Calculated properties

MgCrO3 [R-3], (10-11) surface, 8.2 Å film | HSEsol | largest single-site spin moment (m_max): 2.449 Bohr magnetons
InMnF3 [P-1, no. 2] | DFT-LDA (remark: not the ground state) | largest single-site spin moment (m_max): 4.855 Bohr magnetons
Ni2PtF8, (001) surface slab, film thickness ~8 Å, plane indexed on the ordered lattice, Cl replacing the outermost F atoms | r2SCAN meta-GGA | largest single-site spin moment (m_max): 1.734 Bohr magnetons
YMg15C16N32 [R-3m] | OFR2 (remark: doubtful) | largest single-site spin moment (m_max): 0.063 Bohr magnetons
1T-VTe2 [P-3m1], Ta substituting for V, 1 in 9 | HISS | largest single-site spin moment (m_max): 2.024 Bohr magnetons
CaMnF6 [C2/m] | DFT (PBEsol) | largest single-site spin moment (m_max): 2.473 Bohr magnetons
H2CuSe2O6 [P21/c, no. 14] | DFT (PBEsol) (remark: not the ground state) | largest single-site spin moment (m_max): 0.621 Bohr magnetons
FePO4 [P-1, no. 2], neutral V_Fe, cell size N_atoms = 36 | r2SCAN+rVV10 (remark: doubtful) | largest single-site spin moment (m_max): 3.954 Bohr magnetons
La2NiTiO6 [R-3], (11-20) surface, 11.1 Å film | HSE06 hybrid DFT (remark: not the ground state) | largest single-site spin moment (m_max): 1.730 Bohr magnetons
NdY3S6 [P21/m, no. 11], (1 0 0) surface, 10.3 Å thick film | PBEsol+SOC | largest single-site spin moment (m_max): 2.865 Bohr magnetons | maximum absolute m_orb over all atomic sites: 1.783 Bohr magnetons
CuSiO3 [Pmma, no. 51] | PBEsol+D3(BJ) (remark: not the ground state) | largest single-site spin moment (m_max): 0.611 Bohr magnetons
CrTiZrN3 [I4mm, no. 107], (1 1 0) surface, 8.7 Å thick film | HSE12 | largest single-site spin moment (m_max): 3.190 Bohr magnetons
Ag2ZnSnS3Te [P1, no. 1], Cl_Te, sublattice concentration 1/5 | r2SCAN meta-GGA | largest single-site spin moment (m_max): 0.150 Bohr magnetons
YFeF6 [C2/m, no. 12] | DFT-LDA | largest single-site spin moment (m_max): 4.283 Bohr magnetons
MnPtF6 [R-3], (10-10) surface, 4.5 Å film | DFT (PBEsol) (remark: not the ground state) | largest single-site spin moment (m_max): 3.091 Bohr magnetons
BaSrCrO4 [P21/m], (010) surface, 8.7 Å film | DFT (PBEsol) | largest single-site spin moment (m_max): 1.470 Bohr magnetons
Mn2Cr3GaS8 [R-3m] | DFT (PBEsol) | largest single-site spin moment (m_max): 3.876 Bohr magnetons
AuCoF6 [P-1, no. 2], atomically thin sheet, 3 ML | HSE12 | largest single-site spin moment (m_max): 3.283 Bohr magnetons
Pb2CoWO6 [C2/m, no. 12], Ga_Co, sublattice concentration 1/4 | r2SCAN+rVV10 (remark: not the ground state; doubtful: the run may have ended in a false, metastable or unconverged electronic or spin state) | largest single-site spin moment (m_max): 2.552 Bohr magnetons
D019 Co3Pt, (0001) surface, 6.1 Å thick film | r2SCAN+rVV10 | largest single-site spin moment (m_max): 2.076 Bohr magnetons
Sn2NiF6 [P-3, no. 147], (10-10) surface, 20.3 Å thick film | HSE03 | largest single-site spin moment (m_max): 1.800 Bohr magnetons
Ba2Fe2OSe2F2 [I4/mmm, no. 139], (1 0 0) surface, 6.2 Å thick film | HISS | largest single-site spin moment (m_max): 3.367 Bohr magnetons
OsHBr6 [C2/m, no. 12] | HSE06+D3 | largest single-site spin moment (m_max): 2.018 Bohr magnetons
FeB [Cmcm, no. 63] | DFT-LDA (remark: doubtful: the result may owe much to the strain of another method's geometry) | largest single-site spin moment (m_max): 1.688 Bohr magnetons; vs expt.: FeB (Pnma): ordered moment = 1.1 μB (for Fe, 4 K, magnetisation)
Na2MnGeO4 [Pc, no. 7] | r2SCAN+rVV10 | largest single-site spin moment (m_max): 4.174 Bohr magnetons
CrGaSe3 [Cmc21, no. 36] | HSE06 hybrid DFT | largest single-site spin moment (m_max): 3.167 Bohr magnetons
VSnPt2Se8 [C2/m, no. 12], atomically thin sheet, 2 ML | DFT-LDA | largest single-site spin moment (m_max): 0.968 Bohr magnetons
Tl3CoCl5 [I4/mcm] | r2SCAN meta-GGA | largest single-site spin moment (m_max): 2.532 Bohr magnetons
VSe2 [Cmce, no. 64], atomically thin sheet, 1 layer thick | HSE06+D3(BJ) | largest single-site spin moment (m_max): 1.358 Bohr magnetons
CuTa2O6 [Imm2, no. 44] | r2SCAN+rVV10 | largest single-site spin moment (m_max): 0.667 Bohr magnetons
K2AuCoO4 [Amm2, no. 38], (0 1 0) surface, 4.4 Å thick film | HSE06 hybrid DFT | largest single-site spin moment (m_max): 1.735 Bohr magnetons
MnZnF4 [Pnc2, no. 30] | LDA+U (remark: not the ground state) | largest single-site spin moment (m_max): 4.673 Bohr magnetons